orthorhombic RuWCN (No. 31) was studied in DFT (PBE), where its computed band gap equals 0.0 eV.
monoclinic TiPtS₄ (No. 10) was studied in PBE+D3(BJ), where its bulk modulus B0 equals 46 GPa.
Within DFT (PBE), orthorhombic ordered Ge₀.₂₅Si₀.₇₅ (No. 25) (at 3 GPa) is found to have a hole effective mass (harmonic mean over directions) of 0.196 m_0.
Experimentally, Li3As (P63/mmc) has a volume of 16.27 Å³/atom (diffraction). Within DFT (LDA), cubic Li₃As (No. 225) is found to have an atomic volume of 14 Å³ per atom.
rhombohedral double perovskite Ba₂BiTaO₆ (-1% biaxial strain in the (0001) plane) was studied in DFT (PBEsol), where its hole effective mass (harmonic mean over directions) equals 0.404 m_0.
Within MACE-MPA-0 (machine-learned potential), In2AlN3 (P-3m1) (+1.2% uniaxial strain along [11-20]) is found to have an E(ε) − E(0) of 1.205 meV/atom and a σ (uniaxial, tension positive) of 2.775 GPa.
In experiments on unstrained AlPO4 (I-4), the volume is 12.94 Å³/atom (diffraction). tetragonal AlPO₄ (No. 82) (-2.25% biaxial strain in the (001) plane) was studied in DFT (LDA), where its atomic volume equals 14 Å³ per atom.
tetragonal SrPbHf₂O₆ (No. 123) was studied in DFT (LDA) (remark: doubtful), where its CBM effective mass equals 0.84 m_0.
Within DFT (LDA), tetragonal AuZr₂ (No. 139) is found to have a frequency of the lowest Γ-point optical mode (negative values denote imaginary frequencies) of 94.89 cm-1.
Within DFT (PBE), orthorhombic PtPdSnSi (No. 26) (remark: doubtful: it includes the strain energy of another functional's geometry) is found to have a formation energy of -0.5 eV atom⁻¹.
Experiment gives GaSe (P63/mmc) a volume of 24.24 Å³/atom (diffraction). Within vdW-DF-C09, cubic GaSe (No. 225) is found to have an atomic volume of 21 Å³ per atom.
monoclinic TiWN (No. 8) (-2.25% biaxial strain in the (001) plane, other dimensions held) was studied in DFT (PBEsol), where its density of states N(E) averaged over approximately EF ± 0.2 eV equals 0.347 states/eV per atom, its E(ε) − E(0) equals 26.99 meV/atom and its mean in-plane normal stress in the tension-positive convention equals -16.83 GPa.
monoclinic ordered Si₀.₅Ge₂.₅N₄ (No. 6) (-3% biaxial strain in the (010) plane, other dimensions held) was studied in HSE06@PBE, where its computed band gap equals 4.6 eV.
In the lab, unstrained LiGaO2 (orthorhombic, Pna21) shows a band gap of 5.6 eV. beta-LiGaO₂ (-1% uniaxial strain along [010]) was studied in HSE06@PBE, where its computed band gap equals 5.0 eV.
tetragonal CrN (No. 139) (+1.2% biaxial strain in the (100) plane) was studied in DFT (PBEsol), where its net magnetization equals 0.0 μ_B/atom.
Within DFT (PBEsol), tetragonal Ti₂HF (No. 115) is found to have an atomic volume of 11 Å³ per atom.
Within DFT (PBE), Ti4Hf2CN (P-3m1) is found to have a computed band gap of 0.0 eV.
Within DFT (PBE), tetragonal YScAl₂O₆ (No. 121) (remark: doubtful) is found to have an average nearest-neighbor distance at the 4-coordinate Sc site of 2.188 Å.
Within DFT (PBEsol), Heusler FeCo₂Si (remark: doubtful) is found to have a density of states N(E) averaged over approximately EF ± 0.2 eV of 0.858 states/eV per atom and a spin polarisation near the Fermi level of -56.21 %.
Experiment gives Nb2O5 (α) an electron mass of 4 m_e (oxygen-deficient, n-type, Seebeck effect). orthorhombic Nb₂O₅ (No. 59) (+1.5% biaxial strain in the (010) plane) was studied in DFT (PBE), where its CBM effective mass equals 0.73 m_0.
Within PBE+D3(BJ), trigonal Ge₃S₅Se (No. 156) is found to have an elastic tensor component C44 of 10.94 GPa and a Hill-averaged Poisson ratio of 0.256.
As measured, Mo (Im-3m) has a volume of 15.57 Å³/atom (diffraction). Within rSCAN, bcc Mo is found to have an atomic volume of 16 Å³ per atom.
Within DFT (PBE), K2NaAlF6 (Fm-3m) (+1.5% biaxial strain in the (111) plane, other dimensions held) is found to have a CBM effective mass of 0.54 m_0.
In experiments on HfAl3 (I4/mmm) at ambient pressure, a = 3.988, c = 17.14 Å (powder X-ray diffraction) and the density is 6.31 g/cm³ (X-ray). Within DFT (r2SCAN), D023 HfAl3 (I4/mmm) (at 2.5 GPa) is found to have a unit-cell edge length a of 3.947 Å, a lattice parameter c of 16.93 Å, a density of 6.536 g/cm^3, an average nearest-neighbor distance ⟨dNN⟩ of 2.792 Å, a minimum distance from Hf to its nearest neighbors of 2.792 Å and a largest Hf–ligand distance in the first coordination shell of 2.961 Å.